Formula	Symmetry	measured	Theory	Lattice thermal conductivity at 300 K by Slack's formula [W/(m K)]
tin(II) chloride fluoride (SnClF)	Pnma, no. 62	-	Slack's formula on r2SCAN+rVV10's elastic constants	0.9
yttrium oxide (Y2O3)	R-3c, no. 167	Y2O3 (Ia-3): thermal conductivity = 14 W/(m K) (293 K)	Slack's formula on r2SCAN's elastic constants	8.8
MgGa2Br8	C2/m	-	Slack's formula on r2SCAN+rVV10's elastic constants	0.3
CsNbMoN4	P63	-	Slack's formula on r2SCAN's elastic constants	4.4
CaNb2O4	Pbcm, no. 57	-	Slack's formula on r2SCAN's elastic constants	4.5
manganese tetrafluoride (MnF4)	I-42d, no. 122	-	Slack's formula on r2SCAN+U's elastic constants	0.3
scheelite-type CaZnF4	-	-	Slack's formula on r2SCAN's elastic constants	0.5
SrLaBr5	P21/c	-	Slack's formula on r2SCAN's elastic constants	0.5
vanadium pentoxide (V2O5)	Pmc21, no. 26	V2O5 (Pmmn): thermal conductivity = 4.4 W/(m K) (298 K)	Slack's formula on r2SCAN's elastic constants	1.6
Ba3SrB8S16	P422, no. 89	-	Slack's formula on r2SCAN's elastic constants	1.6
Zr3Ni3Sb4	I-43d, no. 220	thermal conductivity = 4.588 W/(m K) (300 K)	Slack's formula on r2SCAN's elastic constants	6.4
Eu3MgSi2O8	C2/c, no. 15	-	Slack's formula on r2SCAN's elastic constants	4.4
barium hexafluoroplatinate (BaPtF6)	R-3, no. 148	-	Slack's formula on r2SCAN's elastic constants	3.1